Simulation summary

Q: What does GGA-PBEsol give for the (11-20) trigonal As2 B1 In1 surface in P3m1 (slab thickness = 7.5 Å)?
A: The calculated smallest direct gap is 0.802 eV.

Task: estimate the LDA result for a slab cut parallel to the (101) plane of Ga2 S4 Zn1 (slab thickness of about 9 Å, surface indexed in the ordered cell).
Answer: calculated smallest direct gap 1.967 eV

Task: estimate the PBE0@PBE result for the (010) monoclinic Mg1 O4 Zn3 surface in Cm (slab thickness = 6.5 Å) (remark: doubtful: differences from other cells or methods may come from unequal k-meshes, smearings or other settings).
Answer: calculated smallest direct gap 4.340 eV
In the lab, Mg1 O4 Zn3 (alloy, P63mc) shows a band gap of 3.83 eV (film, optical absorption).

Q: What does rSCAN give for tetragonal S2 Si1 in P4_2/nmc?
A: The calculated smallest direct gap is 2.306 eV.

Q: What does GGA-PBEsol give for tetragonal H4 Li2 Pd1 in I4/mmm?
A: The calculated smallest direct gap is 2.020 eV.

Q: What does RPBE give for the (11-20) O3-NaScO2 surface (slab thickness = 6.3 Å)?
A: The calculated smallest direct gap is 3.395 eV.

Task: estimate the GGA-PBE result for the (100) orthorhombic As1 In5 P4 surface in Imm2 (slab thickness = 6.4 Å).
Answer: calculated smallest direct gap 0.844 eV

Task: estimate the LDA (VWN) result for BiI3 in P-31m.
Answer: calculated smallest direct gap 2.080 eV
Experiment gives BiI3 (R-3) a smallest direct gap of 1.96 eV (single crystal, spectroscopic ellipsometry).

Q: What does RPBE give for the (010) monoclinic Al1 As2 In2 P1 surface in Cm (slab thickness = 6.2 Å)?
A: The calculated smallest direct gap is 0.983 eV.

Q: What does GGA-PBE give for the (010) surface of YScN2 in C2/m (8.3 Å film)?
A: The calculated smallest direct gap is 0.327 eV.

Q: What does HSE06@PBE give for the (10-10) 2H-AuAlO2 surface (slab thickness = 12.7 Å)?
A: The calculated smallest direct gap is 2.120 eV.

Task: estimate the HSE result for a (110) film of InSb (about 9 Å thick, with As for the outermost Sb).
Answer: calculated smallest direct gap 1.102 eV

Task: estimate the HSE06@PBE result for InGaS2 in P63mc.
Answer: calculated smallest direct gap 1.783 eV

Q: What does GGA-PBEsol give for the (101) surface of TlGaTe2 in I4/mcm (10.5 Å film)?
A: The calculated smallest direct gap is 0.910 eV.

Task: estimate the r²SCAN result for the (001) cubic RbBH4 surface in F-43m (slab thickness = 7.0 Å).
Answer: calculated smallest direct gap 6.356 eV

Q: What does HSE give for a sheet of BAs in P63/mmc (2 layers)?
A: The calculated smallest direct gap is 0.661 eV.
Measurements on bulk BAs (zinc blende, F-43m) find a smallest direct gap of 4.12 eV (300 K, spectroscopic ellipsometry).

Task: estimate the vdW-DF2 result for monoclinic Bi4 Ge1 Sn1 Te8 in Cm.
Answer: calculated smallest direct gap 0.285 eV

Task: estimate the PBE+D3(BJ) result for a freestanding sheet of monoclinic Bi1 Sb1 Se2 Te1 in C2/m (1L nanosheet).
Answer: calculated smallest direct gap 1.157 eV
Experiment gives bulk Bi1 Sb1 Se2 Te1 (tetradymite solid solution, R-3m) a band gap of 0.3 eV (77 K, scanning tunneling spectroscopy).

Q: What does HSE06@PBE give for monoclinic Se3 Te1 W2 in C2/m?
A: The calculated smallest direct gap is 1.700 eV.

Task: estimate the GGA-PBE result for the (100) monoclinic N5 Sc4 Y1 surface in C2/m (slab thickness = 18.8 Å).
Answer: calculated smallest direct gap 0.338 eV

Q: What does GGA-PBE give for the (11-20) ferroelectric LiTaO3 surface in R3c (slab thickness = 7.7 Å)?
A: The calculated smallest direct gap is 3.117 eV.
In the lab, bulk LiTaO3 (R3c) shows a smallest direct gap of 4.9 eV (298 K).

Task: estimate the PBE0@PBE result for zinc-blende CdTe.
Answer: calculated smallest direct gap 2.006 eV
In experiments on it, the band gap is 1.5 eV (zinc blende).

Q: What does HSE06@PBE give for the (010) monoclinic Ge1 N4 Si1 Sn1 surface in P2_1/m (slab thickness = 7.8 Å)?
A: The calculated smallest direct gap is 1.257 eV.

Task: estimate the GGA-PBEsol result for β-AlGaO3 in C2/m.
Answer: calculated smallest direct gap 3.000 eV
In the lab, AlGaO3 (alloy, R-3c) shows a band gap of 6.45 eV (film, XPS energy-loss onset).